Ti$_{4}$Re$_{3}$Pd(312) surface in P4/mmm was studied in DFT (r2SCAN), where its work function Φ equals 3.94 eV.

Within the study of doping limits (r2SCAN+rVV10, against HSE06's band edges), 2H-WSe2 in P63/mmc is found to have an n-type dopability limit below the conduction-band minimum (CBM) of -1.04 eV, a p-type Fermi-level pinning energy above the valence-band maximum of -2.03 eV and a lesser of the p-type doping limit above E$_{V}$ and the n-type doping limit below E$_{C}$ of -2.03 eV.

Within DFT (r2SCAN), Ca$_{6}$RhCu$_{5}$As$_{6}$(11$\bar{2}$2) surface in P$\bar{6}$2m (remark: on the RhCu2As3 side of (11−22), next to Ca and Rh) is found to have a dissociative chemisorption energy of CH$_{4}$ with fragments on neighbouring sites at the r²SCAN level of -0.60 eV.

Ac$_{3}$MgIr in R3m was studied in r2SCAN+rVV10, where its volumetric mass density equals 8.96 g/cc, its energy relative to competing phases equals 42 meV atom⁻¹, its cohesive energy of the solid equals 4.56 eV/atom and its density of states at the Fermi level equals 0.85 per eV per atom.

Within DFT-LDA, TaW$_{2}$Co$_{2}$NiB$_{3}$ in P2$_{1}$/c is found to have an atomic volume of 10.0 Å³ per atom.

Cu$_{24}$Ge$_{7}$Se in Imm2 was studied in DFT (r2SCAN), where its modulus of rigidity (G) equals 46 GPa and its Young's modulus equals 124 GPa.

BaTbCuTeS$_{2}$ in Pnma was studied in DFT (r2SCAN) (remark: 4f moments left out), where its magnetic moment per atom equals 0.00 μB/atom.

Within DFT (r2SCAN), the (10-1) surface of Nd5CSe4 in C2/m is found to have a surface energy σ of 0.62 J m⁻².

Within DFT (r2SCAN), LiHf$_{2}$ZrS$_{6}$(0001) surface in P$\bar{3}$1m is found to have a surface energy σ of 0.19 J m⁻².

Within DFT (r2SCAN), NbIr3Zn2 in R-3m (no spin) is found to have a bulk modulus B of 227 GPa.

TmHfN$_{2}$ in Fd$\bar{3}$m was studied in DFT (r2SCAN) (remark: 4f moments left out), where its magnetic moment per atom equals 0.00 μB/atom.

Within DFT (r2SCAN), Cu$_{9}$Al in Pmmn is found to have a volumetric mass density of 8.43 g/cc, an energy relative to competing phases of 66 meV atom⁻¹, a cohesive energy of the solid of 3.88 eV/atom and a density of states at the Fermi level of 0.30 per eV per atom.

Within r2SCAN+rVV10, MgSnN$_{2}$ in I4$_{1}$/amd is found to have an atomic volume of 11.1 Å³ per atom.

SrO$_{2}$ in I4/mmm was studied in DFT (r2SCAN), where its modulus of rigidity (G) equals 49 GPa and its Young's modulus equals 124 GPa.

Within r2SCAN+rVV10, Cu$_{3}$Al(121) surface in Pmmn is found to have a surface energy σ of 1.87 J m⁻².

Within DFT (r2SCAN), CoPt in R$\bar{3}$m is found to have a magnetic moment per atom of 1.11 μB/atom. In experiments on CoPt (CuAu type, P4/mmm), the saturation moment per atom is 1 μB (0 K, ordered state).

LiAlGe in F$\bar{4}$3m was studied in DFT (r2SCAN), where its magnetic moment per atom equals 0.00 μB/atom.

ZrTi2O6 in Cmc21 was studied in DFT (r2SCAN), where its enthalpy of formation equals -3.39 eV/atom.

Within r2SCAN+rVV10, KCaSb in F$\bar{4}$3m is found to have a calculated band gap of 1.85 eV.

MoO$_{3}$ in Pmc2$_{1}$ was studied in hybrid DFT (HSE06), where its calculated direct band gap equals 3.09 eV. In experiments on MoO3 (orthorhombic alpha-MoO3, Pnma), the smallest direct gap is 3.2 eV (nanostructure, diffuse reflectance spectroscopy).

Within r2SCAN+rVV10, InSe in Pnnm is found to have an atomic volume of 26.3 Å³ per atom.

Within DFT (r2SCAN), orthorhombic GeS in Pnma is found to have a modulus of rigidity (G) of 19 GPa and a Young's modulus of 44 GPa.

Li$_{2}$CaAl$_{2}$O$_{2}$N$_{2}$(100) surface in P4$_{2}$/m was studied in DFT (r2SCAN), where its VBM depth below vacuum equals 2.82 eV.

CsRbTe$_{3}$ in Cmc2$_{1}$ was studied in r2SCAN+rVV10, where its enthalpy of formation equals -0.89 eV/atom.

Ti6Ga2O in Fm-3m was studied in the study of doping limits (r2SCAN, against HSE06's band edges), where its n-type dopability limit below the conduction-band minimum (CBM) equals -0.44 eV, its p-type Fermi-level pinning energy above the valence-band maximum equals -0.21 eV and its lesser of the p-type doping limit above E$_{V}$ and the n-type doping limit below E$_{C}$ equals -0.44 eV.

Within hybrid DFT (HSE06), Na$_{3}$La$_{8}$CuNb$_{4}$O$_{24}$ in P$\bar{1}$ is found to have a calculated electronic band gap E$_{g}$ with SOC included of 2.76 eV.

Sc16EuBa15O40 in Pm was studied in DFT (r2SCAN) (remark: the magnetic order is undecided), where its largest atomic magnetic moment equals 6.66 μB, its magnetisation μ$_{0M}$ equals 0.07 T and its energy of the lowest non-ferromagnetic order relative to the ferromagnetic state equals 0.0 meV per magnetic atom.

Within DFT (r2SCAN), Cu2Cd4ZnInS8 in P-42m is found to have a largest atomic magnetic moment of 0.31 μB, a magnetisation μ$_{0M}$ of 0.00 T, an absolute spin polarisation at the Fermi level of 0.00 % and an energy of the lowest non-ferromagnetic order relative to the ferromagnetic state of -7 meV per magnetic atom.

Within DFT (r2SCAN), SrZn$_{4}$ in I4/mmm is found to have a calculated band gap of 0.00 eV.

Ir$_{2}$InGa$_{2}$ in Pcca was studied in DFT (r2SCAN), where its atomic volume equals 16.6 Å³ per atom.

Within DFT (r2SCAN), VO in C2/m is found to have a volumetric mass density of 5.41 g/cc, an energy relative to competing phases of 32 meV atom⁻¹, a cohesive energy of the solid of 5.99 eV/atom and a density of states at the Fermi level of 0.39 per eV per atom. In experiments on VO (Fm-3m), the cohesive energy is 1195 kJ/mol, or 6.193 eV per atom (heats of formation). In experiments on VO (NaCl structure, Fm-3m), the density is 5.6 g/cm³ (about 15% Schottky vacancies, pyknometry).

Within DFT (r2SCAN), ScTi$_{3}$N$_{2}$(10$\bar{1}$0) surface in P6$_{3}$/mmc is found to have a work function Φ of 3.57 eV.